Computed values

InGa3TeSe3 (P3m1), neutral Ga vacancy (site 3 of 3), under +2% of biaxial strain in the (0001) plane (on the ordered crystal's own axes), 32-atom cell, from the pure elements / PET-OMAD-S (machine-learned potential) (remark: doubtful: it includes the strain energy of another functional's geometry) / formation energy: 2.3 eV
ScBiAl2O6 (R3), neutral vacant scandium site, simulation box of 40 atoms / DFT-PBEsol (remark: doubtful: the moment doesn't fit the electron count, so bands are partly filled on this k-mesh) / net spin moment of the cell: 1.666 μB / largest spin moment on one atom: 0.130 μB
Pt4Si3Ge (Pm) / DFT-PBEsol / density of states within about 0.4 eV of the Fermi level: 0.249 states/eV per atom / energy of mixing from PtSi and PtGe in the Pnma structure: 4.242 meV/atom
Nb2Se3SBr4 (Cm) / rev-vdW-DF2 (remark: doubtful: it includes the strain energy of another functional's geometry) / energy of mixing from NbSe2Br2 and NbS2Br2 in the C2/m structure: 5.3 meV/atom
C15 HfFe2 (Fd-3m), neutral hafnium-on-iron antisite, 24-site supercell, μ_Hf at the Hf-rich limit / DFT-PBE / formation energy: 0.9 eV
zinc-blende CdTe (F-43m), (110) surface, 16.1 Å film / PET-OMAD-S (machine-learned potential) / surface energy: 0.3 J/m²
BaSrTiSnO6 (Pmmm) / DFT-r2SCAN / density: 6.186 g/cm³ / mean distance to the nearest neighbour: 2.155 Å / lattice constant a: 4.037 Å / lattice constant b: 5.684 Å / lattice constant c: 5.703 Å / mean distance from Ba to its 12 nearest neighbours: 2.865 Å
NaCl-type stannous selenide(001) surface, 14.9 Å thin film / MS2 / electron affinity: 3.9 eV [lab value: SnSe (orthorhombic (GeS-type, Pnma)): electron affinity 4.03 eV ((100) face, photoemission plus optical absorption)]
BaNCSCl(010) surface (P21/m), 6.9 Å thin film / HSE06@PBE / calculated band gap: 5.0 eV
Ge2Al2S5 (P-3m1) / DFT-r2SCAN / calculated band gap: 0.0 eV
InGaN2(100) surface (Pmn21), 10.2 Å thin film / DFT-PBE / electron affinity: 4.7 eV
TaGeSi (P3212) / optB88-vdW / density of states within about 0.2 eV of the Fermi level: 0.382 states/eV per atom
W2MoSi6 (Immm) / PET-OMAD-S (machine-learned potential) / bulk modulus: 210 GPa
WMoS4 (Pm), sheet, 1 layer / PBE+D3(BJ) / calculated smallest direct gap: 1.782 eV [lab value: bulk WMoS4 (alloy, P63/mmc): smallest direct gap 1.92 eV (80 K, reflectance)]
InGaS3(001) surface (C2/m), 21.0 Å thin film / DFT-r2SCAN / surface energy: 0.8 J/m²
W4Mo3 (I4/mmm) / EAM (force field) (remark: without LO-TO splitting) / highest zone-center phonon frequency: 242 cm⁻¹